Calculated properties

[r2SCAN-L] Ba4BiAsO8 (space group Cmmm), -1.5% uniaxial strain along [100]: volume = 17 A^3/atom
[HSE06] Cr₄N (space group #65), at 2.5 GPa: calculated band gap = 0.0 eV
[optB88-vdW] copper germanium sulfide (Cu₂GeS₃) (space group #36): calculated band gap = 0.4 eV; vs measured: Cu2GeS3 (Cc): band gap = 1.65 eV (powder, 295 K, quantum-efficiency edge)
[CAM-B3LYP+SOC] CsAgPo (space group #129), +1% biaxial strain in the (001) plane (remark: without LO-TO splitting): maximum zone-center phonon frequency (no LO-TO splitting) = 80 cm^-1
[HSE06] Ga₄AlP₄As (space group #44): calculated band gap = 2.1 eV
[GGA-PBEsol] Mn₂Ge (space group #194), -0.5% biaxial strain in the (0001) plane: lowest q = 0 optical phonon frequency ν_opt (minus sign if imaginary) = -73.84 cm^-1
[GGA-PBEsol] NbRuMo₂ (space group #123): lowest q = 0 optical phonon frequency ν_opt (minus sign if imaginary) = -46.10 cm^-1
[r²SCAN] chalcopyrite cadmium silicon arsenide, +1% biaxial strain in the (100) plane: volume = 24 A^3/atom
[GGA-PBEsol] BaAgO₂ (space group #65): volume = 17 A^3/atom
[HSE12] Al₂Ga₂AsSb₃ (space group #25) (remark: doubtful: it includes the strain energy of another functional's geometry): mixing enthalpy with respect to Pmm2 Ga₄AsSb₃ and Pmm2 Al₄AsSb₃ = 3.052 meV/atom
[GGA-PBEsol] Mg₂Zn₃S₂Te₃ (space group #160): Debye temperature from elastic wave velocities = 236.6 K
[r2SCAN+D4] Cd₂SiTe₄ (space group #121): directional harmonic mean hole mass ⟨1/mh*⟩⁻¹ = 0.516 m0